Experimentally, VB2 (P6/mmm) has a density of 5.1 g/cm³ (AlB2 type, X-ray density) and a cohesive energy of 438.2 kcal/mol (derived from formation enthalpy at 298 K). With r²SCAN, we obtain for AlB2-type VB2 a density of 5.18 g/cm³, an energy above competing phases of -61 meV/atom, a cohesive energy of 6.46 eV/atom and a states at Fermi level of 0.39 per eV per atom.
When MgSiO3 (Pbca) is measured, the volume is 10.43 Å³/atom (diffraction). Calculations on MgSiO3 (C2/m) with r²SCAN yield a volume of 10.0 Å³/atom.
Calculations on Cu2Mn5LiKAs5 (P4/nmm) with r²SCAN yield a volume of 19.2 Å³/atom.
Calculations on HfPtSi (Pnma) with r²SCAN yield a density of 13.89 g/cm³, an energy above competing phases of -97 meV/atom, a cohesive energy of 6.73 eV/atom and a states at Fermi level of 0.07 per eV per atom.
Calculations on Au5Ti2As2 (I4/mmm) with r2SCAN+rVV10 yield a volume of 18.1 Å³/atom.
Calculations on CuB2O4 (I-4) (double counting: fixed, bands: r2scan, kelvin: 600) with r2SCAN+DMFT at 600 K with no U on the anions and a fixed double counting yield a magnetic ions' share of the states at the poorer edge of the gap by DMFT, taken as 0 if there is no gap or a wide band sets it of 24 %.
With r2SCAN+U+rVV10, we obtain for SnCoF4 (P21/c) a volume of 13.8 Å³/atom.
Calculations on Ga2Zn2MnP4 (Cm) with r2SCAN+rVV10 yield a calculated band gap of 0.00 eV.